Pd2Co2Ni2Si2Ge [Pm] was studied in GGA-PBEsol, where its volume equals 12.1 A^3/atom.
Within B1WC, W_Si in K2NiF4-type dicalcium silicate (1/5 substitution) is found to have a theoretical largest gap near EF of 2.872 eV, a theoretical E_gap (HOMO-LUMO) of 0.000 eV, a total spin magnetic moment of the cell of 2 Bohr magnetons and a maximum local spin moment of 1.401 Bohr magnetons.
Within r²SCAN, the (100) CaRuRhC2 surface [I-4m2] (7.4 Å slab) is found to have an electron work function of 4.56 eV.
Cd4MgHgZn2Te8 [Imm2] was studied in r²SCAN, where its electron effective mass equals 0.09 m0.
Within r²SCAN+SOC, Sn_Sb in LiCu2SbSe4 [I-42m] (1/4 substitution) (remark: doubtful: it includes the strain energy of another functional's geometry) is found to have an energy of substitution of -0.80 eV.
CuAgB2Se4 [I-4] was studied in r²SCAN (remark: doubtful), where its mh* (harmonic average over directions) equals 0.551 m0.
A neutral Ag-on-Pd antisite in SrPdAg4 [F-43m] (24-atom cell) was studied in SCAN+rVV10, where its average DOS within approximately ±0.4 eV of the Fermi level equals 0.284 states/eV per atom.
the (110) calcium pyroniobate surface [C2/m] (10.9 Å slab) was studied in r²SCAN, where its IP equals 6.91 eV.
Within r²SCAN+D4, UB2O6 [C2/c] is found to have a volume of 12.6 A^3/atom. In experiments on it, the volume is 12.85 Å³/atom (diffraction).
The (10-10) surface of Mg3RuPd2Sn3 [P-62m] (19.7 Å film) was studied in r²SCAN+SOC (remark: doubtful), where its average DOS within approximately ±0.2 eV of the Fermi level equals 0.455 states/eV per atom.
The (110) surface of Pt2ZnSi2 [C2/m] (8.2 Å film) was studied in GGA-PBEsol, where its electron work function equals 4.83 eV.
Within HSE12, a (100) thin film of FeRh2Ge (~8 Å thick, indexed on the ordered crystal's axes, outermost Fe replaced by Co) is found to have an average DOS within approximately ±0.2 eV of the Fermi level of 0.268 states/eV per atom, a degree of spin polarisation around EF of -17.40 % and a maximum local spin moment of 3.667 Bohr magnetons.
Within HSE, the (100) RhAsTe surface [Pca2_1] (9.2 Å slab) is found to have a surface energy of 0.98 J m⁻².
Zn_Ga in Ca2Cu3Ga2 [C2/m] (1/8 substitution) was studied in GGA-PBEsol, where its average DOS within approximately ±0.4 eV of the Fermi level equals 0.481 states/eV per atom.
The (110) surface of ZrTiPd2 [P4/mmm] (10.8 Å film) was studied in DFT-LDA (remark: doubtful: it includes the strain energy of another functional's geometry), where its surface energy equals 1.97 J m⁻².
Within r²SCAN, Cs2Rb4Au6SbAs3 [Pm] (remark: doubtful: it includes the strain energy of another functional's geometry) is found to have an E_f of -0.60 eV/atom.